Calculations on MgTe₃Zn₂ [Imm2] (+2% biaxial strain in the (001) plane) with GGA-PBEsol yield a softest optical mode frequency at q = 0 (negative if unstable) of 51.22 1/cm.
With PET-OMat-S (machine-learned potential), we obtain for Co₂Ge (dicobalt germanide) [Pnma] (-2.25% uniaxial strain along [100], other dimensions held) an energy relative to the unstrained structure of 5.470 meV per atom and a tension-positive uniaxial stress of -7.027 GPa.
With PET-OMat-S (machine-learned potential), we obtain for cubic caesium manganese fluoride [Pm-3m] (on the lattice of CsCdF3) a Voigt–Reuss–Hill shear modulus of 20.34 GPa, a modulus of elasticity (Hill average) of 50.67 GPa, a second-order elastic constant C11 of 51.01 GPa, a second-order elastic constant C12 of 24.31 GPa, a second-order elastic constant C44 of 26.97 GPa and a Poisson's ratio ν_H in the Hill approximation of 0.246.
Calculations on HfN₄Zr₃ [Pm-3m] with PET-OMAD-S (machine-learned potential) yield a ΔE_f of -2.0 eV per atom.
Calculations on HfTiO4 [P-4m2] (on the lattice of HfZrO4) with GGA-PBEsol yield a calculated band gap of 2.1 eV. In the lab, HfTiO4 (orthorhombic, Pbcn) shows an optical gap of 3.42 eV (nanostructure, nanocrystalline sputtered film, allowed indirect transition, optical transmission).
With GGA-PBEsol, we obtain for AlC₄SiV₆ [P-6m2] a mass per unit volume of 5.391 g/cm3, a mean nearest-neighbour (NN) spacing of 2.111 angstrom, an a of 2.892 angstrom, a lattice parameter c of 17.38 angstrom and an average distance from the V site to its first coordination shell of 2.030 angstrom.
With GGA-PBE, we obtain for LaBiFe2O6 [R3] (-4.5% biaxial strain in the (11-20) plane) a net magnetic moment μ of 0.0 μ_B/atom.
With LDA, we obtain for Ge₄SSeTe₂ [Pm] (remark: doubtful: the gap is so narrow that the bands may be inverted) an orientationally averaged effective hole mass (harmonic average) of 0.177 m_0.
Calculations on AlGaN₂ [P3m1] (+2% biaxial strain in the (0001) plane, other dimensions held) with GGA-PBEsol (remark: without LO-TO splitting) yield a maximum zone-center phonon frequency (no LO-TO splitting) of 673 1/cm.
Calculations on GeO₄Si [P2₁] (+1.5% biaxial strain in the (001) plane, other dimensions held) with GGA-PBE yield a mean nearest-neighbour (NN) spacing of 1.672 angstrom, a shortest Ge–X distance (X in the first shell) of 1.753 angstrom and a longest Ge bond length in the first coordination shell of 1.769 angstrom.
With MACE-MPA-0 (machine-learned potential), we obtain for B₂CoFe [Pmn2₁] (-0.75% biaxial strain in the (010) plane) a V/N of 8 Å³ per atom.
Calculations on GeO₈Si₃ [P-4] with GGA-PBE yield an average electron effective mass of 0.60 m_0.
With rVV10, we obtain for Hf₃Se₄Te₄Ti [P3m1] a calculated band gap of 0.0 eV.
Calculations on PtSn₄ [Ccce] (+1.5% biaxial strain in the (001) plane, other dimensions held) with GGA-PBEsol yield a DOS within ~0.2 eV of E_F of 0.382 states/eV per atom, an energy relative to the unstrained structure of 4.851 meV per atom and a mean in-plane normal stress in the tension-positive convention of 2.025 GPa.
With GGA-PBEsol, we obtain for beta-Cu2P2O7 [C2/m] (-0.5% biaxial strain in the (100) plane) (remark: not the ground state) a V/N of 11 Å³ per atom. Measurements on unstrained Cu2P2O7 (C2/m) find a volume of 10.91 Å³/atom (diffraction).
With LDA, we obtain for trigonal tellurium a second-order elastic constant C44 of 49.26 GPa, a Poisson's ratio ν_H in the Hill approximation of 0.271, an aggregate compressional wave velocity V_P of 3.380 km/s, an isotropic aggregate V_S of 1.894 km/s and a Debye temperature Θ_D from the average sound velocity of 198.2 K. Experimentally, it has a C44 of 31.4 GPa (trigonal, single crystal), a Poisson's ratio of 0.33 (hexagonal), a longitudinal speed of sound of 2610 m/s, a transverse speed of sound of 1.41 km/s (polycrystal, 98% dense, ultrasonic pulse-echo) and a Debye temperature of 153 K (trigonal).
With PET-OMat-S (machine-learned potential), we obtain for AgBiLi₂ [F-43m] (+1.5% uniaxial strain along [001], other dimensions held) an energy relative to the unstrained structure of 0.555 meV per atom and a tension-positive uniaxial stress of 0.577 GPa.
Calculations on Cd₂Se₃Zn [I-4m2] (+3% biaxial strain in the (001) plane, other dimensions held) with HSE06@PBE yield a calculated band gap of 1.4 eV. In the lab, unstrained Cd2Se3Zn (alloy, P63mc) shows a band gap of 1.99 eV (295 K, photoluminescence).
With GW (G₀W₀@PBE), we obtain for 4H-SiC [P63mc] (+2% uniaxial strain along [11-20]) a calculated band gap of 2.8 eV. Experimentally, unstrained SiC (4H, P63mc) has a band gap of 3.25 eV (300 K).
With GGA-PBE, we obtain for Y3Si6N11 [P4bm] (at 4.5 GPa) an orientationally averaged effective hole mass (harmonic average) of 1.531 m_0.
With r2SCAN+rVV10, we obtain for Cd₂Cl₃P₃Ti₂ [C2/m] a calculated E_g^dir of 0.775 eV.
With r²SCAN, we obtain for SiO₂ (silicon(IV) oxide) [I4/mmm] (+1.5% biaxial strain in the (001) plane, other dimensions held) a mean nearest-neighbour (NN) spacing of 1.617 angstrom, a shortest O–X distance (X in the first shell) of 1.615 angstrom and a longest O bond length in the first coordination shell of 1.622 angstrom.
Calculations on TaNbV2O10 [Amm2] (+3% biaxial strain in the (001) plane, other dimensions held) with PW91 yield an energy relative to the unstrained structure of 16.52 meV per atom and a mean in-plane normal stress in the tension-positive convention of 5.267 GPa.
With mBJ, we obtain for akimotoite (magnesium metasilicate) (-3% biaxial strain in the (0001) plane, other dimensions held) an average electron effective mass of 0.45 m_0.
Calculations on Al₄AsP₂Sb [P-42m] with GFN1-xTB (tight binding) yield a Voigt–Reuss–Hill shear modulus of 23.67 GPa, a modulus of elasticity (Hill average) of 62.85 GPa, a second-order elastic constant C11 of 87.86 GPa, a second-order elastic constant C12 of 49.54 GPa, a second-order elastic constant C13 of 46.78 GPa and a second-order elastic constant C33 of 84.74 GPa.
Calculations on Hg₃Pb₃Se₂Te₄ [P3m1] with PBE+D3(BJ) (remark: doubtful: it includes the strain energy of another functional's geometry) yield a ΔE_f of -0.1 eV per atom.
With r²SCAN, we obtain for NaS₃Ta [C2/m] (at 2 GPa) a V/N of 21 Å³ per atom.
With GGA-PBE, we obtain for Co₄Fe₇Mn₃ [P4/mmm] a net magnetic moment μ of 2.0 μ_B/atom.
With GGA-PBE, we obtain for CoFe₂Ni₈Pt [Amm2] (-3.6% uniaxial strain along [001]) a net magnetic moment μ of 1.0 μ_B/atom.
Calculations on GeSi [P6₃/mmc] with r2SCAN+SOC (remark: doubtful: it includes the strain energy of another functional's geometry) yield a relative energy E_rel (reference: R-3m structure) of 461.9 meV per atom.
With MACE-MPA-0 (machine-learned potential), we obtain for AgNbS₃ [R-3] (R3 order with 38% unlike pairs) a V/N of 21 Å³ per atom.
With Stillinger-Weber (force field), we obtain for Hg₃STe₅Zn₃ [P3m1] a softest optical mode frequency at q = 0 (negative if unstable) of 22.06 1/cm.